F$_{3}$In$_{2}$Sb$_{3}$Sc$_{2}$ [No. 5] by r2SCAN meta-GGA (remark: doubtful: two programs disagree under PBEsol) -> refractive index at 589 nm 3.611
RbK2Cu3P2 [R-3m], +2.25% uniaxial strain along [11-20], other dimensions held by DFT-LDA (remark: doubtful) -> hole mass (harmonic mean over directions) 0.869 m_e
MgLi2SnS4 [I-42m] by MACE-MPA-0 (machine-learned potential) -> bulk modulus 37 GPa
AgNi [No. 51], no spin by optB88-vdW (remark: doubtful: it includes the strain energy of another functional's geometry) -> energy relative to the ferromagnetic start 3.68 meV per Ni atom
GeRu$_{3}$ [No. 194], on the lattice of Fe3Ge by DFT (PBEsol) -> density of states within about 0.2 eV of the Fermi level 1.353 states/eV per atom
Al$_{5}$NbRh [No. 123] by SOGGA (remark: without LO-TO splitting) -> highest zone-center phonon 374 cm⁻¹
AgInZnSiTe4 [I-4] by SCAN+rVV10 -> volume 32 Å³ per atom
ordered Rb0.5K2Li0.5As [R-3m] by r2SCAN meta-GGA -> formation energy -0.5 eV per atom
monoclinic Bi4SSeTe4 [C2/m, monoclinic], C2/m-ordered, unlike-pair fraction 100% by r2SCAN+D3(BJ) -> volume 33 Å³ per atom
CS2 [Cmce], at 4 GPa by HSE06+D3(BJ) -> theoretical smallest direct gap 3.058 eV
Ni$_{2}$PtTi [No. 123] by r2SCAN meta-GGA -> volume 13 Å³ per atom
SSbSc$_{4}$Te$_{3}$ [No. 8] by SevenNet-l3i5 (machine-learned potential) -> volume 27 Å³ per atom
B$_{4}$CoFe$_{2}$La$_{2}$Pt [No. 21], +0.75% uniaxial strain along [001] by r2SCAN meta-GGA -> lattice constant a 5.247 Å, lattice constant b 10.19 Å, lattice constant c 5.294 Å, density 8.058 g/cm³, mean distance to the nearest neighbour 2.205 Å, shortest distance from B to its first shell of neighbours 1.939 Å
BaKLaS$_{3}$ [No. 63], on the lattice of BaLaAgS3 by B3LYP -> theoretical smallest direct gap 3.259 eV
C20F14N4 [P-1], at 3 GPa by r2SCAN+D3(BJ) (remark: doubtful) -> electron effective mass 4.19 electron masses
antiperovskite InNTi$_{3}$, -2.4% uniaxial strain along [001] by DFT (PBEsol) -> volume 14 Å³ per atom
HgMoF6 [P63/mmc] by rev-vdW-DF2 (remark: doubtful) -> volume 18 Å³ per atom
O$_{2}$Si [No. 12] by r2SCAN meta-GGA -> volume 8 Å³ per atom; vs expt.: O2Si (P3121): volume 12.56 Å³/atom (diffraction)
Pb [Im-3m], +1% uniaxial strain along [001] by DFT (PBEsol) -> volume 30 Å³ per atom; vs expt.: unstrained Pb (Fm-3m): volume 30.32 Å³/atom (diffraction)
Co$_{2}$MnPdV$_{4}$ [No. 139] by r2SCAN meta-GGA (remark: doubtful) -> lowest optical phonon at the zone centre (negative if imaginary) 18.56 cm⁻¹
FeGe$_{2}$Mg$_{6}$ [No. 189] by MACE-MPA-0 (machine-learned potential) -> shear modulus (Hill average) 26.84 GPa, Young's modulus (Hill average) 68.42 GPa, elastic constant C11 92.39 GPa, elastic constant C12 32.34 GPa, elastic constant C13 36.46 GPa, elastic constant C33 64.95 GPa
Re$_{4}$TaW$_{2}$ [No. 107] by r2SCAN+rVV10 (remark: doubtful: it includes the strain energy of another functional's geometry) -> formation energy 0.0 eV per atom
Sb$_{2}$Te$_{3}$ [No. 167], +1% uniaxial strain along [1-100] by DFT (PBEsol) -> energy relative to the unstrained cell -1.437 meV/atom, uniaxial stress, positive in tension 0.001 GPa
CuO$_{6}$PbPt$_{2}$ [No. 65] by HSE06 hybrid DFT -> largest spin moment on one atom 0.667 μB
Ti2SnP [P63/mmc] by PET-OMat-S (machine-learned potential) -> shear modulus (Hill average) 49.97 GPa, Young's modulus (Hill average) 129.3 GPa, elastic constant C11 139.8 GPa, elastic constant C12 75.90 GPa, elastic constant C13 85.29 GPa, elastic constant C33 178.2 GPa
GaAl3P2As2 [Amm2] by HSE06 hybrid DFT -> volume 22 Å³ per atom
Ba$_{2}$H$_{3}$N$_{3}$Sr$_{4}$ [No. 12] by HSE03 -> theoretical band gap 2.4 eV
Mo$_{3}$S$_{6}$Te$_{2}$Ti [No. 156], -0.8% biaxial strain in the (0001) plane by rev-vdW-DF2 -> density of states within about 0.4 eV of the Fermi level 0.250 states/eV per atom, energy relative to the unstrained cell 1.875 meV/atom, mean in-plane stress, positive in tension -1.799 GPa
O$_{4}$PtSe [No. 63], on the lattice of NiSeO4 by HISS -> theoretical smallest direct gap 2.165 eV
As$_{4}$Pt$_{4}$Y$_{3}$ [No. 71], on the lattice of Y3Ni4As4 by DFT (PBEsol) -> density of states within about 0.4 eV of the Fermi level 0.383 states/eV per atom
Cl [No. 61] by HSE06+D3 -> theoretical band gap 4.1 eV
ordered Si$_{0.5}$Ge$_{2.5}$N$_{4}$ [No. 6] by DFT (PBEsol) -> electron effective mass 0.28 electron masses